Within PET-OMAD-S (machine-learned potential), orthorhombic NbV2Si6(001) surface (No. 21) (12.9 Å thick layer) is found to have a specific surface energy of 2.19 J m-2.
Within PBE, η-AuSn4(001) surface (No. 68) (6.7 Å thick layer) is found to have a D(E) averaged from about 0.2 eV below to about 0.2 eV above EF of 0.558 states/eV per atom.
The (100) surface of PdNiGe2 (Pmn21) (3.5 Å film) was studied in PBE, where its D(E) averaged from about 0.2 eV below to about 0.2 eV above EF equals 0.655 states/eV per atom.
monoclinic ZrO2(010) surface (No. 14) (10.4 Å thick layer) was studied in HSE06@PBE, where its calculated minimum vertical band gap equals 3.494 eV. Experiment gives bulk ZrO2 (monoclinic, P21/c) a smallest direct gap of 5.3 eV (electron energy loss spectroscopy).
Within revTPSS, Sb substituting for Te (3-fold site) in SnGe2SeTe2 (P3m1) (1 in 8) (remark: doubtful: it includes the strain energy of another functional's geometry) is found to have a substitution energy E_sub of 0.63 eV.
A sheet of GeSb2Te4 (R3m) (2 layers) was studied in LDA (remark: doubtful), where its workfunction equals 5.38 eV.
The (110) surface of rock-salt SrTe (Fm-3m) (9.4 Å film) was studied in HSE06+D3(BJ), where its VBM depth below vacuum equals 4.71 eV.
Ta2NbN3 (P-62c) was studied in r²SCAN (remark: doubtful: it includes the strain energy of another functional's geometry), where its ΔEf equals -1.38 eV per atom.